Calculated properties

cubic Ni2ZrAl [Fm-3m] | DFT-r2SCAN | formation energy -0.6 eV/atom
orthorhombic PbFeO(BO3) [Pnma] | PBE+D3 (remark: D3 may have made this false) | formation energy -1.7 eV/atom
CdSiP2 [I-42d] | r2SCAN+D4 | isotropic shear modulus 42.7 GPa | isotropic Young's modulus 110 GPa | isotropic Poisson's ratio 0.286 | elastic constant C11 130 GPa | elastic constant C12 61.1 GPa | elastic constant C13 69.2 GPa
monoclinic Li2MoO3(TeO3) [P2_1/c] | LAK | formation energy -2.0 eV/atom
omeiite (OsAs2) [Pnnm] | HSE06+D3 | lattice constant a 5.356 Å | lattice constant b 6.130 Å | lattice constant c 2.963 Å; vs lab value: a = 5.406, b = 6.175, c = 2.994 Å (298 K, diffraction, on the paper's own axes)
Ti3SiC2 [P63/mmc] | BLYP | longitudinal speed of sound 8.72 km/s | transverse speed of sound 5.32 km/s | Debye temperature 753 K; vs lab value: longitudinal speed of sound 9000 m/s, transverse speed of sound 5.67 km/s (polycrystal, resonant ultrasound spectroscopy), Debye temperature 663 K (312 MAX phase, calorimetric)
MgFe2O4 [Imma] | DFT-HSE06 | isotropic shear modulus 86.2 GPa | isotropic Young's modulus 224 GPa | isotropic Poisson's ratio 0.299; vs lab value: MgFe2O4 (alloy, Fd-3m): shear modulus 80.1 GPa (ultrasonics at 300 MPa)
zincblende carborundum | MS2 | computed least direct gap 4.86 eV; vs lab value: smallest direct gap 6.0 eV (cubic, 300 K)
Pd2ZrGa [Fm-3m] | SCAN | volume 16 Å³/atom
half-Heusler titanium nickel stannide | revPBE+D3 | formation energy -0.5 eV/atom
spinel LiTi2O4 [Fd-3m] | r2SCAN+D3 | computed band gap 0.0 eV
monoclinic copper(II) oxysulfate [C2/m] | MS2 | spin moment of Cu 0.68 μB; vs lab value: ordered moment 0.86 μB (monoclinic dolerophanite, for Cu, 1.5 K, neutron powder diffraction)
hexagonal YCo3B2 [P6/mmm] | RPBE | volume 11 Å³/atom; vs lab value: volume 11.11 Å³/atom (diffraction)
NaCl-type rubidium iodide | r2SCAN+rVV10 | isotropic shear modulus 5.94 GPa | isotropic Young's modulus 15.4 GPa | isotropic Poisson's ratio 0.297 | elastic constant C11 33.2 GPa | elastic constant C12 2.4 GPa | elastic constant C13 2.4 GPa; vs lab value: shear modulus 5.03 GPa (NaCl structure, polycrystal, 298 K, Voigt-Reuss-Hill average of single-crystal constants, from single-crystal elastic constants), Young's modulus 13.04 GPa (NaCl structure, polycrystal, 298 K, Voigt-Reuss-Hill average of single-crystal constants, from single-crystal elastic constants), Poisson's ratio 0.303 (isotropic average of measured elastic constants), C11 25.56 GPa (cubic, single crystal, 300 K), C12 3.75 GPa (rock salt, single crystal)
rocksalt rubidium chloride [Fm-3m], r2SCAN+rVV10 optimized structure | G₀W₀@r2SCAN | computed band gap 8.3 eV; vs lab value: band gap 8.29 eV
monoclinic Gd(NO3)(OH)2 [P2_1] | DFT (LDA) | spin moment of Gd 6.80 μB
orthorhombic tetraindium tritelluride [Pnnm] | AM05 | lattice constant a 12.750 Å | lattice constant b 15.514 Å | lattice constant c 4.476 Å; vs lab value: a = 12.749 Å (single crystal, single-crystal X-ray diffraction, on the paper's own axes)
rhombohedral lithium metaniobate [R3c] | HSE06+D3 | electronic permittivity 4.60; vs lab value: electronic permittivity 4.5 (single crystal, at 1060 nm, square of refractive index at 1.06 um)
rocksalt lead monoselenide | DFT (LDA) | TO phonon at Γ 56.0 cm⁻¹; vs lab value: zone-centre TO phonon 44 cm⁻¹ (300 K)
pyrite-type silicon diphosphide | vdW-DF-cx | volume 16 Å³/atom; vs lab value: volume 15.36 Å³/atom (diffraction)
wurtzite-stannite Li2CdGeS4 | DFT-PBEsol | volume 21 Å³/atom; vs lab value: volume 21.10 Å³/atom (296 K, diffraction)
hexagonal Sc5Si3 [P6_3/mcm] | PET-OMat (a learned potential that was trained on PBE), at its own relaxed structure and not DFT's | formation energy -0.8 eV/atom; vs lab value: formation enthalpy -719.1 kJ/mol (solute-solvent drop calorimetry at 1473 K)
orthorhombic gadolinium ferrite | BEEF-vdW, under hydrostatic pressure | bulk modulus 156 GPa; vs lab value: bulk modulus 182.9 GPa (orthorhombic perovskite, single crystal, high-pressure single-crystal X-ray diffraction)
rutile manganous fluoride | DFT (LDA) | spin moment of Mn 4.01 μB; vs lab value: ordered moment 5 μB (rutile, for Mn)
rocksalt barium monosulfide [Fm-3m] | rev-vdW-DF2 | bulk modulus 45 GPa; vs lab value: bulk modulus 55.6 GPa
zincblende cuprous iodide | LAK | bulk modulus 38 GPa; vs lab value: bulk modulus 35.5 GPa
YNi2B2C [I4/mmm] | r2SCAN, Reuss's bound at 300 K | bulk modulus 186 GPa; vs lab value: bulk modulus 200 GPa (298 K, compression under pressure)
DyVO4 [I41/amd] | HSE06+D3 (remark: 4f levels left out) | computed least direct gap 4.61 eV; vs lab value: band gap 3.65 eV (powder, diffuse reflectance)
wurtzite CdS [P63mc] | BEEF-vdW | isotropic shear modulus 16.2 GPa | isotropic Young's modulus 43.8 GPa | isotropic Poisson's ratio 0.354 | elastic constant C11 72.7 GPa | elastic constant C12 41.5 GPa | elastic constant C13 34.8 GPa; vs lab value: shear modulus 15 GPa, Young's modulus 42 GPa (hexagonal, polycrystal, 293 K), Poisson's ratio 0.38 (hexagonal, 293 K, polycrystal average from single-crystal data), C11 85.8 GPa, C12 54 GPa, C13 48 GPa (greenockite, single crystal)
rutile nickel difluoride | PBE0 (remark: in its own antiferromagnetic order) | net magnetic moment 0.0 μB/atom
cubic triiron aluminide [Fm-3m] | DFT-PBEsol | spin moment of Fe 2.33 μB; vs lab value: ordered moment 1.5 μB (for Fe)
monoclinic potassium triborate [P2_1/c] | r2SCANh | volume 12 Å³/atom